Simulation summary

[r²SCAN] Sc6MgRh5 in Immm: volume = 17.2 Å³/atom
[r²SCAN+rVV10] C17H16O2 in P21: volume = 8.8 Å³/atom
[r²SCAN] Sc3PdO in I4/mcm: volume = 16.4 Å³/atom
[r²SCAN+rVV10] (NH4)4(CO3)(HCO3)2·H2O in Fmm2: volume = 7.7 Å³/atom [experiment: volume = 8.10 Å³/atom (diffraction)]
[r²SCAN] CaCu2GaS4 in I-42m: volume = 18.8 Å³/atom
[r²SCAN] PoF4 in I41/amd: volume = 14.2 Å³/atom
[r²SCAN+rVV10] Rb3LiNp3S8 in R-3m: volume = 28.4 Å³/atom
[r²SCAN] Cu2CoGeSe4 in Pmn21: volume = 21.4 Å³/atom
[r²SCAN] Cs4La3YO8 in R-3m: volume = 20.5 Å³/atom
[r²SCAN] Ba3YbRuIrO9 in P63mc: volume = 14.3 Å³/atom
[r²SCAN] Zr2PdIn in P4/mmm: volume = 20.1 Å³/atom
[r²SCAN] ScPdZnIn in F-43m: volume = 17.5 Å³/atom